| Compound | Space group | Method | Result | lab value |
|---|---|---|---|---|
| SrMgAu2Si | I-4m2 | r2SCAN | mean Sr Bader volume 19.2 Å3; mean Mg Bader volume 6.3 Å3; mean Au Bader volume 31.4 Å3; mean Si Bader volume 19.9 Å3 | - |
| monoclinic barium molybdenum oxide (BaMoO3) | Cm | r2SCAN+U | slope of Eg versus pressure -20.5 meV/GPa; computed slope of Eg versus the natural logarithm of volume 2.25 eV; computed derivative of the smallest direct gap with respect to ln V 1.90 eV; logarithmic derivative of the magnetic moment with respect to volume 0.87; inverse volume compressibility 110 GPa | - |
| trigonal beryllium sulfide (BeS) | P-3m1 | r2SCAN+rVV10 | slope of Eg versus pressure -121 meV/GPa; computed slope of Eg versus the natural logarithm of volume 3.47 eV; computed derivative of the smallest direct gap with respect to ln V 0.96 eV; inverse volume compressibility 28.7 GPa | BeS (F-43m): bulk modulus 105 GPa |
| scheelite-type NaTcO4 | I41/a | r2SCAN shifted to the HSE06 gap | direct absorption edge (α = 1 μm⁻¹) 4.48 eV; computed offset of the absorption onset above the band gap 0.27 eV; direct absorption edge (α = 10 μm⁻¹) 4.61 eV; α_dir(589 nm) 0.00 per μm; maximum theoretical PV efficiency for a 0.5-micrometer-thick absorber (direct absorption only) 0.0 % | - |